formula	symmetry	system	method	remark	result	experiment
KNa₂Sb	Fm3̄m	-	HSE06 with spin-orbit coupling	-	theoretical electronic band gap 1.30 eV	band gap 1.0 eV (cubic, p-type photocathode)
wurtzite gallium antimonide	-	-	HSE06	-	theoretical electronic band gap 0.74 eV	GaSb (P63mc): band gap 0.84 eV (nanostructure, monochromated valence EELS onset)
TaMn3	P3m1	-	r2SCAN	-	excess volume of the spin-polarised over the non-spin-polarised state 13.71 %; unit-cell deformation Σ_M between spin-polarised and non-spin-polarised structures 2.78 %	-
Sr24Hf6O35Te	P1	(1-10) surface	r2SCAN	perhaps lowered by a distortion	surface energy σ 0.76 J/m2	-
ZnNiGeO₄ (001)	P4₁22	-	r²SCAN+U	may be polar	surface energy σ 1.70 J/m2	-
CeMgGa₃ (110)	I4̄m2	-	r²SCAN+rVV10	-	surface energy σ 1.12 J/m2	-
Sc₂MgN (101̄0)	P6₃/mmc	-	r2SCAN	-	vacuum work function 3.31 eV	-
Ag₂BeSiS₄	I4̄	-	HSE06	-	total magnetic moment per atom 0.00 μB per atom	-